perovskite KCoF$_{3}$ by DFT-PBE -> volume 13.8 Å³/atom; vs lab value: volume 13.49 Å³/atom (diffraction)